Computed values

We ran DD-RSH-CAM on zinc telluride (ZnTe) [I4/m] and found that its calculated direct gap E_g,dir is 2.398 eV. As measured, ZnTe (F-43m) has a band gap of 2.26 eV (bulk).
When SiGe [P-6m2] ((10-10) in-plane biaxial strain of -1.5%) is calculated with DFT-LDA, the calculated direct gap E_g,dir is 0.412 eV.
We ran SCAN0 on PbMg2O3 [Immm] and found that its calculated direct gap E_g,dir is 3.591 eV.
We ran CAM-B3LYP on Fr2TeCl6 [Fm-3m] (under biaxial strain of +2.4% in the (110) plane, other dimensions fixed) and found that its calculated direct gap E_g,dir is 6.362 eV and its median optical excitation energy is 12.18 eV.
When C7H6BrN3O4S2 [P1] is calculated with HSE06+D3(BJ), the calculated direct gap E_g,dir is 4.553 eV.
When PbSnMgSe3 [P21/m] is calculated with PBE0, the calculated direct gap E_g,dir is 2.216 eV.
We ran DFT (r2SCAN) on Ga2AlPAs2 [P3m1] and found that its calculated direct gap E_g,dir is 1.517 eV.
When K2LaNb5O15 [P4/mbm] (-3.6% biaxial strain in the (001) plane) is calculated with GW (G₀W₀@r²SCAN), the calculated direct gap E_g,dir is 3.490 eV.
When In2AlSb3 [Cm] is calculated with DFT-LDA (remark: doubtful: the gap is so narrow that the bands may be crossed or inverted), the calculated direct gap E_g,dir is 0.126 eV.
We ran SCAN on BeCdHgS3 [P3m1] and found that its calculated direct gap E_g,dir is 1.154 eV.
We ran evGW0@r²SCAN on CaPdO3 [P63mc] (at the lattice parameters of CaNiO3) and found that its calculated direct gap E_g,dir is 3.496 eV.
When C4H6N4O3S2 [P-1] ((100) in-plane biaxial strain of -1.5%) is calculated with DD-r²SCANH, the calculated direct gap E_g,dir is 6.207 eV.
We ran DFT-LDA on SiSn [P63mc] (remark: doubtful: the gap is so narrow that the bands may be crossed or inverted) and found that its calculated direct gap E_g,dir is 0.058 eV.
When C18H10Cl2O2S2 [P-1] is calculated with evGW0@PBEsol, the calculated direct gap E_g,dir is 3.119 eV. In the lab, it shows an optical gap of 2.08 eV (295 K, optical spectroscopy).
When Hg3ZnSe2Te2 [Pmm2] is calculated with hybrid DFT (HSE06), the calculated direct gap E_g,dir is 0.186 eV.
We ran PBE0 on BaCu2S2 [I4/mmm] and found that its calculated direct gap E_g,dir is 1.539 eV. Experimentally, BaCu2S2 (α, Pnma) has a band gap of 2.3 eV.